Simulation summary

crystal	symmetry	functional	result	measured
beta-lead fluoride	-	BLYP	longitudinal sound speed 3.55 km s⁻¹; v_T 1.74 km s⁻¹; characteristic Debye temperature Θ 219 K	longitudinal speed of sound = 3.431 km/s (fluorite, single crystal, 300 K, Hill average of single-crystal constants, ultrasonic pulse), transverse speed of sound = 1.717 km/s (fluorite, single crystal, 300 K, Hill average of single-crystal constants, ultrasonic pulse), Debye temperature = 219 K (cubic)
Rb2ZrF6	P-3m1	PBE+D3	theoretical direct gap E_g^dir 6.93 eV	-
α-TiPd	-	vdW-DF-cx	volume 15.2 Å³ per atom	TiPd (Pm-3m): volume = 16.08 Å³/atom (diffraction)
cesium thiocyanate	Pnma, orthorhombic	HSE06	formation energy from the elements -0.46 eV per atom	formation enthalpy = -50 kcal/mol (298 K, thiocyanate)
FeB-type YNi	-	RPBE	formation energy from the elements -0.44 eV per atom	-
Ga4SnSe7	Pc, monoclinic	revPBE	formation energy from the elements -0.56 eV per atom	-
pyrite-type zinc disulfide	-	optB88-vdW	volume 18.0 Å³ per atom	-
bcc sodium	-	r²SCAN+D3	lattice parameter a 4.166 Å	a = 4.23 Å (bcc, near the 23 K martensitic transition)
indium fluoride	R-3c, rhombohedral	B3LYP	volume 16.9 Å³ per atom	volume = 15.19 Å³/atom (diffraction)
cubic cesium lead chloride	Pm-3m, cubic	AM05	volume 36.6 Å³ per atom	volume = 35.22 Å³/atom (diffraction)
ScOs2	P63/mmc	HSEsol	formation energy from the elements -0.38 eV per atom	-
aluminum	-	LDA	longitudinal sound speed 6.77 km s⁻¹; v_T 3.43 km s⁻¹; characteristic Debye temperature Θ 456 K	longitudinal speed of sound = 6.42 km/s (approximate), transverse speed of sound = 3.04 km/s (polycrystal, 295 K), Debye temperature = 420 K (cubic)
copper aluminate	Fd-3m, cubic	LDA	formation energy from the elements -2.59 eV per atom	formation enthalpy = -1823 kJ/mol, or -2.6984 eV/atom (298 K)
TaMn2	P63/mmc	r2SCAN	Ta spin magnetic moment m_s 0.01 Bohr magnetons; Mn spin magnetic moment m_s 2.76 Bohr magnetons	-
CsErZnSe3	Cmcm, orthorhombic	r2SCAN	lattice parameter a 4.124 Å; length of lattice vector b 16.074 Å; unit cell dimension c 10.878 Å	a = 4.117, b = 15.816, c = 10.857 Å (153 K, diffraction, on the paper's own axes)
nickelphosphide (trinickel phosphide)	-	LAK	lattice parameter a 8.977 Å; unit cell dimension c 4.387 Å	a = 8.954, c = 4.386 Å (tI32)